Calculated properties

BaPbSn₂O₆ (Amm2, orthorhombic)
functional: r2SCAN
volume: 14.0 Å³ per atom

ordered KAgSe₀.₅Te₀.₅ (P4mm, tetragonal)
functional: PBE
volume: 29.4 Å³ per atom

NbV2WSi8 (Pmmm), at 4 GPa
functional: PET-OMat-S (machine-learned potential)
volume: 13.3 Å³ per atom

Ga₂NP (P3m1, trigonal)
functional: PBEsol
volume: 15.5 Å³ per atom

face-centered cubic Au
functional: rVV10
volume: 18.7 Å³ per atom
measured: volume = 16.96 Å³/atom (diffraction)

MgTlH₃ (Pm3̄m, cubic), +2% biaxial strain in the (110) plane
functional: PET-OMAD-S (machine-learned potential)
volume: 12.9 Å³ per atom

SrAl2TiO6 (P-3m1)
functional: MACE-MPA-0 (machine-learned potential)
volume: 11.5 Å³ per atom

AgCuAl₃ (P3m1, trigonal), -1.6% biaxial strain in the (0001) plane
functional: PBEsol
volume: 15.7 Å³ per atom

ordered SnSe₀.₅Te₀.₅ (Amm2, orthorhombic), -3% biaxial strain in the (001) plane
functional: LDA
volume: 26.3 Å³ per atom

NiAs-type AlP, at 2 GPa, started as NiAs type
functional: LDA
volume: 15.4 Å³ per atom

LiMn2S4 (Fd-3m)
functional: LDA
volume: 15.7 Å³ per atom

ordered Zr₀.₂₅Ti₀.₇₅O₂ (Cm, monoclinic)
functional: SevenNet-l3i5 (machine-learned potential)
volume: 13.0 Å³ per atom

ordered SnZr₀.₅Ti₀.₅O₃ (Pmm2, orthorhombic), +3% uniaxial strain along [010]
functional: MACE-MPA-0 (machine-learned potential)
volume: 14.7 Å³ per atom

ordered In₀.₄Al₀.₆N (R3m, rhombohedral), -1% biaxial strain in the (0001) plane
functional: PBEsol
volume: 12.2 Å³ per atom

bcc Ag
functional: PBE
volume: 18.0 Å³ per atom
measured: Ag (Fm-3m): volume = 16.87 Å³/atom (diffraction)

wurtzite GaAs (P63mc)
functional: r2SCAN
volume: 22.9 Å³ per atom
measured: GaAs (F-43m): volume = 22.59 Å³/atom (diffraction)

SrCdF4 (R-3m), at 12 GPa
functional: MACE-MPA-0 (machine-learned potential)
volume: 13.6 Å³ per atom

Au₂In₃Sb (R3m, rhombohedral), -2.25% biaxial strain in the (0001) plane
functional: PBE
volume: 25.6 Å³ per atom

HfPtSe₄ (P2/m, monoclinic), -1.6% biaxial strain in the (100) plane
functional: MACE-MPA-0+D3(BJ) (machine-learned potential)
volume: 22.5 Å³ per atom

GaScAl₂O₆ (R3, rhombohedral), -1.6% biaxial strain in the (11-20) plane
functional: MACE-MPA-0 (machine-learned potential)
volume: 9.6 Å³ per atom

beta-NaFeO2-type LiInS₂
functional: PBEsol
volume: 22.5 Å³ per atom
measured: volume = 22.43 Å³/atom (diffraction)

211 MAX phase Nb₂CAl
functional: AM05
volume: 14.4 Å³ per atom

Cu₂ZnSnO₄ (P3̄m1, trigonal), -0.5% biaxial strain in the (0001) plane
functional: SevenNet-0 (machine-learned potential)
volume: 13.6 Å³ per atom

S (P3₁21, trigonal)
functional: LDA
volume: 21.3 Å³ per atom
measured: S (Fddd): volume = 25.78 Å³/atom (diffraction)